{"compound": "Al₂STe₂", "space_group": "Imm2, orthorhombic", "method": "HISS", "remark": "without LO-TO splitting", "highest-frequency Γ mode without LO–TO splitting [cm-1]": 489}
{"compound": "MgInTi₄C₂", "space_group": "P-6m2, hexagonal", "method": "PET-MAD-S 1.6 (machine-learned potential)", "remark": "without LO-TO splitting", "highest-frequency Γ mode without LO–TO splitting [cm-1]": 623}
{"compound": "IrKTe₂", "space_group": "P6₃/mmc, hexagonal", "method": "GGA-PBEsol", "remark": "without LO-TO splitting", "highest-frequency Γ mode without LO–TO splitting [cm-1]": 182}
{"compound": "SnCuNi₂", "space_group": "I4/mmm, tetragonal", "system": "(001) biaxial strain, ε∥ = +2%, ε⊥ = 0", "method": "r²SCAN", "remark": "without LO-TO splitting", "highest-frequency Γ mode without LO–TO splitting [cm-1]": 222}
{"compound": "indium tantalate", "space_group": "Cmmm, orthorhombic", "system": "+1.5% shear deformation between [010] and [100]", "method": "r²SCAN", "remark": "without LO-TO splitting", "highest-frequency Γ mode without LO–TO splitting [cm-1]": 812, "observed": "unstrained InTaO4 (P2/c): highest zone-centre phonon = 829 cm⁻¹ (powder, Raman scattering)"}
{"compound": "TiTaN₂", "space_group": "Pmn2₁, orthorhombic", "method": "GGA-PBEsol", "remark": "without LO-TO splitting", "highest-frequency Γ mode without LO–TO splitting [cm-1]": 627}
{"compound": "magnesium peroxide", "space_group": "Cmcm, orthorhombic", "method": "r²SCAN", "remark": "without LO-TO splitting", "highest-frequency Γ mode without LO–TO splitting [cm-1]": 902}
{"compound": "Na2RbRhCl6", "space_group": "R3", "method": "GGA-PBEsol", "remark": "without LO-TO splitting", "highest-frequency Γ mode without LO–TO splitting [cm-1]": 319}
{"compound": "CsCl-type RuTi", "system": "under uniaxial strain of -4.5% in the [111] direction", "method": "GGA-PBEsol", "remark": "without LO-TO splitting", "highest-frequency Γ mode without LO–TO splitting [cm-1]": 264}
{"compound": "WMnBaO₆", "space_group": "P312, trigonal", "system": "uniaxially strained by +2% along [11-20], zero transverse strain", "method": "r²SCAN", "remark": "without LO-TO splitting", "highest-frequency Γ mode without LO–TO splitting [cm-1]": 790}
{"compound": "CoLa₂Si", "space_group": "R3m, rhombohedral", "method": "PET-OMat-S (machine-learned potential)", "remark": "without LO-TO splitting", "highest-frequency Γ mode without LO–TO splitting [cm-1]": 337}
{"compound": "Mo₂WS₅Te", "space_group": "P3m1, trigonal", "system": "ε_biax = +0.5% in the (0001) plane", "method": "r2SCAN+D3(BJ)", "remark": "without LO-TO splitting", "highest-frequency Γ mode without LO–TO splitting [cm-1]": 461}
{"compound": "Cr2InB", "space_group": "P63/mmc", "system": "on the lattice of Cr2AlB", "method": "GGA-PBEsol", "remark": "without LO-TO splitting", "highest-frequency Γ mode without LO–TO splitting [cm-1]": 794}
{"compound": "Mg₃SiO", "space_group": "Pm-3m, cubic", "method": "WC", "remark": "without LO-TO splitting", "highest-frequency Γ mode without LO–TO splitting [cm-1]": 431}
{"compound": "HfNb5Pd2", "space_group": "Immm", "system": "+2% biaxial strain in the (100) plane, other dimensions held", "method": "GGA-PBEsol", "remark": "without LO-TO splitting", "highest-frequency Γ mode without LO–TO splitting [cm-1]": 208}
{"compound": "CaTiN2", "space_group": "R-3m", "method": "GGA-PBEsol", "remark": "without LO-TO splitting", "highest-frequency Γ mode without LO–TO splitting [cm-1]": 645}
{"compound": "calcium oxide", "space_group": "P6₃/mmc, hexagonal", "method": "LDA", "remark": "without LO-TO splitting", "highest-frequency Γ mode without LO–TO splitting [cm-1]": 400, "observed": "CaO (Fm-3m): highest zone-centre phonon = 295 cm⁻¹ (infrared dielectric response)"}
{"compound": "PbInTi₆", "space_group": "Pm-3, cubic", "method": "PET-OMAD-S (machine-learned potential)", "remark": "without LO-TO splitting", "highest-frequency Γ mode without LO–TO splitting [cm-1]": 271}
{"compound": "AlHg₂NaS₄", "space_group": "I-42m, tetragonal", "method": "GGA-PBEsol", "remark": "without LO-TO splitting", "highest-frequency Γ mode without LO–TO splitting [cm-1]": 437}
{"compound": "RhBiI₆", "space_group": "C2, monoclinic", "method": "PET-MAD-S 1.6+D3(BJ) (machine-learned potential)", "remark": "without LO-TO splitting", "highest-frequency Γ mode without LO–TO splitting [cm-1]": 196}
{"compound": "Ba₃Sb₂O₈", "space_group": "R-3m, rhombohedral", "method": "PET-OMat-S (machine-learned potential)", "remark": "without LO-TO splitting", "highest-frequency Γ mode without LO–TO splitting [cm-1]": 749}
{"compound": "zirconium dialuminide", "space_group": "P6/mmm, hexagonal", "method": "GGA-PBEsol", "remark": "without LO-TO splitting", "highest-frequency Γ mode without LO–TO splitting [cm-1]": 410}
{"compound": "Ti₄ScHf₃Sb₄", "space_group": "I4mm, tetragonal", "method": "r²SCAN", "remark": "without LO-TO splitting", "highest-frequency Γ mode without LO–TO splitting [cm-1]": 314}
{"compound": "cubic Laves phase Cr₂Nb", "system": "under uniaxial strain of +2.4% in the [110] direction", "method": "HSE06", "remark": "doubtful: this method may have relaxed the cell to another structure than the given one; without LO-TO splitting", "highest-frequency Γ mode without LO–TO splitting [cm-1]": 428}
{"compound": "Ga₂In₂PAs₃", "space_group": "P3m1, trigonal", "system": "at 2 GPa", "method": "HSE06", "remark": "without LO-TO splitting", "highest-frequency Γ mode without LO–TO splitting [cm-1]": 344}
{"compound": "Ga₂Zn₂CaN₄", "space_group": "Cm, monoclinic", "method": "GGA-PBEsol", "remark": "without LO-TO splitting", "highest-frequency Γ mode without LO–TO splitting [cm-1]": 727}
{"compound": "AlInTe₃", "space_group": "P2₁/m, monoclinic", "system": "+2.4% shear deformation between [010] and [001]", "method": "r2SCAN+D3(BJ)", "remark": "without LO-TO splitting", "highest-frequency Γ mode without LO–TO splitting [cm-1]": 398}
{"compound": "Zn₂La₂AsSbO₂", "space_group": "P4mm, tetragonal", "system": "(001) biaxial strain, ε∥ = +2.4%, ε⊥ = 0", "method": "MACE-MPA-0 (machine-learned potential)", "remark": "without LO-TO splitting", "highest-frequency Γ mode without LO–TO splitting [cm-1]": 393}
{"compound": "PbGeSeTe", "space_group": "R3m, rhombohedral", "method": "r²SCAN", "remark": "without LO-TO splitting", "highest-frequency Γ mode without LO–TO splitting [cm-1]": 166}
{"compound": "magnesium hexafluorotitanate", "space_group": "Fm-3m, cubic", "method": "LDA", "remark": "without LO-TO splitting", "highest-frequency Γ mode without LO–TO splitting [cm-1]": 705}
{"compound": "Pd₂ScSb", "space_group": "I4/mmm, tetragonal", "method": "GGA-PBEsol", "remark": "without LO-TO splitting", "highest-frequency Γ mode without LO–TO splitting [cm-1]": 222}
{"compound": "Ir₆RuV", "space_group": "P4/mmm, tetragonal", "method": "MACE-MPA-0 (machine-learned potential)", "remark": "without LO-TO splitting", "highest-frequency Γ mode without LO–TO splitting [cm-1]": 197}